Computed values

InGa5Al2P8 (Cm) by PBE -> average volume per atom 21.7 Å3/atom
CSi7 (P3m1) by GFN1-xTB (tight binding) -> average volume per atom 19.3 Å3/atom
ordered CdS0.5Se0.5 (P-4m2), +1% [100] uniaxial strain by PET-OMat-S (machine-learned potential) -> average volume per atom 28.1 Å3/atom
CdHgSTe (P3m1), under biaxial strain of +1% in the (0001) plane by r2SCAN+rVV10 -> average volume per atom 30.4 Å3/atom
InGa2Al3N6 (P3m1) by PBE -> average volume per atom 11.9 Å3/atom
CsCu2Cl3 (Cmcm) by PBE -> average volume per atom 28.6 Å3/atom; vs observed: volume 26.35 Å³/atom (diffraction)
CdZnO2 (P4/mmm), at 1 GPa by r2SCAN+rVV10 -> average volume per atom 11.9 Å3/atom
Ge2SbGaTe5 (P3m1), P3m1 atomic arrangement with 30% mixed pairs by rev-vdW-DF2 -> average volume per atom 28.7 Å3/atom
RuCoNiAl6 (P3m1) by PBEsol -> average volume per atom 15.4 Å3/atom
BaPbO3 (Imma) by PBEsol -> average volume per atom 15.7 Å3/atom; vs observed: volume 15.44 Å³/atom (diffraction)
CuPt-ordered In0.5Ga0.5Sb by PBE -> average volume per atom 33.8 Å3/atom
ordered Si0.5Ge2.5N4 (Pm), -0.75% [001] uniaxial strain by r2SCAN+D3(BJ)-ATM -> average volume per atom 11.9 Å3/atom
Ge3N4 (P31c), +2% biaxial strain in the (0001) plane by r2SCAN -> average volume per atom 12.8 Å3/atom
InScAlN3 (P21) by PBEsol -> average volume per atom 13.2 Å3/atom
Mn2SnTiO6 (R3) by PBEsol -> average volume per atom 11.2 Å3/atom
In2GaP3 (Imm2) by PBE -> average volume per atom 24.5 Å3/atom